| Compound | Space group | System | experiment | Theory | Remark | Result |
|---|---|---|---|---|---|---|
| WTa3 | Immm | - | - | GGA-PBEsol | - | V/N 17.0 A^3/atom |
| ordered In0.8Ga0.2N | Imm2 | - | In0.8Ga0.2N (alloy, P63mc): thermal conductivity 5.1 W/(m K) (film, 302 nm, 295 K, time-domain thermoreflectance) | r2SCAN meta-GGA | - | lowest ω_opt(Γ) (< 0 if imaginary) 77.91 cm^-1; average lattice thermal conductivity at 300 K 55.32 W m-1 K-1; Tr(κL)/3 at 300 K with zero isotopic mass variance 56.24 W m-1 K-1 |
| InAl2N3 | P3m1 | - | - | MACE-MPA-0 (machine-learned potential) | - | V/N 12.2 A^3/atom |
| Ba2Au4ZnGaIn2 | C222 | +2% (001) biaxial strain, out-of-plane dimension fixed | - | GGA-PBEsol | - | lowest ω_opt(Γ) (< 0 if imaginary) 24.27 cm^-1 |
| Mg2Pt | I4/mcm | with the lattice vectors of Mg2Ni | - | N12-SX | - | calculated Eg 0.00 eV |
| MgTaCu2 | Fm-3m | - | - | PET-OMAD-S (machine-learned potential) | without LO-TO splitting | highest phonon wavenumber at q = 0 (without LO–TO splitting) 298 cm^-1 |
| VRu2Zn | P4/mmm | uniaxial strain ε = -1% along [110] | - | r2SCAN meta-GGA | - | length of lattice vector a 2.975 Å; c 5.992 Å; crystal density 9.974 g/cm³; mean distance to the closest neighbouring atom 2.558 Å; shortest Zn–neighbor distance in the first coordination shell 2.603 Å; distance from Zn to its farthest first-shell neighbor 2.621 Å |
| magnesium boron nitride | P4/mmm | (001)-plane biaxial strain: -1% | - | DFT-LDA | - | strain energy 2.367 meV atom⁻¹; average in-plane stress (σxx + σyy)/2 (tensile > 0) -3.227 GPa |
| rubidium cadmium chloride | P63/mmc | - | - | r2SCAN+SOC | - | calculated Eg 4.21 eV |
| PtS | P42/mmc | -1.5% uniaxial strain along [100], other dimensions held | - | BEEF-vdW | without LO-TO splitting | highest phonon wavenumber at q = 0 (without LO–TO splitting) 447 cm^-1 |
| delta-NbNi3 | - | (010)-plane biaxial strain: +0.8% | NbNi3 (Pmmn): a = 4.25, b = 5.11, c = 4.54 Å (diffraction, on the paper's own axes) | r2SCAN meta-GGA | - | length of lattice vector a 4.248 Å; b 5.035 Å; c 4.548 Å; crystal density 9.184 g/cm³; mean distance to the closest neighbouring atom 2.506 Å; shortest Nb–neighbor distance in the first coordination shell 2.522 Å |
| CaGeTe2 | R-3m | - | - | PBEsol on HSE06 bands+SOC | - | one-third of the trace of the electron mobility tensor at 300 K 96.61 cm² V⁻¹ s⁻¹; μe in the basal plane at 300 K 127.1 cm² V⁻¹ s⁻¹; μe along c at 300 K 35.56 cm² V⁻¹ s⁻¹; orientation-averaged mobility of holes at 300 K 20.88 cm² V⁻¹ s⁻¹; in-plane (ab) hole mobility at 300 K 24.36 cm² V⁻¹ s⁻¹; μh,c (300 K) 13.92 cm² V⁻¹ s⁻¹ |